Compound  Space group  Case  Functional  Calculated E_gap [eV]  experiment
GaAlBaO3Cl2  #190  -  PBE0@PBE  5.55  -
AlInAsP  #31  -  PBEsol  1.20  -
CuAu-ordered GaAlN2  P-4m2  -  LDA  3.03  -
PbCd5S3Se3  Cm  -  PBEsol  0.74  -
Al4P3As  #8  +1.2% biaxial strain in the (001) plane  PBE0@PBE  2.74  -
zinc-blende BP  F-43m  -  GW (G₀W₀@PBE)  1.92  band gap = 2.0 eV (300 K)
2H-AlN  -  +1.6% uniaxial strain along [0001]  GW (G₀W₀@PBE)  5.51  unstrained AlN (hexagonal, P63mc): band gap = 6.3 eV
FeCoNi2  Pmmm  -  r²SCAN  0.00  -
A15 Cr3Si  -  -  optB88-vdW  0.00  band gap = 0 eV (A15, metallic, no gap)
TaKO3  #160  -  PBE0@PBE  4.71  TaKO3 (Pm-3m): band gap = 3.5 eV (powder, diffuse reflectance)
Ge3Si3N8  C2  +2.4% uniaxial strain along [001], other dimensions held  HSE03  4.02  -
CrSb  #194  started as wurtzite  revPBE  0.00  -
Mo3WS4Te4  #6  +1.5% biaxial strain in the (001) plane  PBE  0.49  -
ZrTi3Si2Ge2  Pm  -1.6% biaxial strain in the (010) plane  LDA  0.00  -
GaIn3Se4  #156  -2% biaxial strain in the (0001) plane  r²SCAN  1.13  -
Zn3SeTe2  #156  -  B3PW91  1.67  -
w-BN  P63mc  -  GW (G₀W₀@LDA)  6.99  BN (hexagonal, P63/mmc): band gap = 6.4 eV (approximate)
TiHfO4  #115  on the lattice of HfSnO4  HSE06  3.62  TiHfO4 (orthorhombic, Pbcn): optical gap = 3.42 eV (film, as deposited, indirect allowed transition, XPS Hf:Ti 0.48:0.52, optical absorption)
Cs2AgInCl6  Fm-3m  on the lattice of Cs2AgInBr6  PBEsol  1.09  -
Cr2AsBr2I  Pmm2  -  r²SCAN+rVV10  0.00  -
Mn4SrO8  #166  -  PBEsol  0.00  -
Y2GeSiO7  #8  -0.5% biaxial strain in the (010) plane  r²SCAN  5.01  -
InAlSb2  #115  +1.5% uniaxial strain along [001], other dimensions held  HSE06@PBE  1.20  -
CdMgS2  #166  -1.5% biaxial strain in the (0001) plane  PBE0@PBE  2.97  -